Calculated properties

Experimentally, Cu2SiS3 (Cc) has a band gap of 2.56 eV (powder). Within HSE06 hybrid DFT, monoclinic Cu2SiS3 (Cc) is found to have a theoretical bandgap energy of 2.51 eV. Within r2SCAN+rVV10, rhombohedral RhBO3 (R-3c) is found to have a theoretical bandgap energy of 1.61 eV. monoclinic SbO(PO4) (C2/c) was studied in HSE06 hybrid DFT, where its theoretical bandgap energy equals 4.94 eV. Cs2ThI6 (Fm-3m) was studied in HSE06 hybrid DFT, where its theoretical bandgap energy equals 3.83 eV. monoclinic SrZrGe2O7 (C2) was studied in HSE06 hybrid DFT, where its theoretical bandgap energy equals 5.81 eV. monoclinic InBr2F (C2/m) was studied in r2SCAN+rVV10, where its theoretical bandgap energy equals 3.20 eV. Y2HgO4 (P-3m1) was studied in HSE06 hybrid DFT, where its theoretical bandgap energy equals 3.63 eV. Within HSE06 hybrid DFT, Pt2TeSeS2 (Pmc21) is found to have a theoretical bandgap energy of 0.43 eV.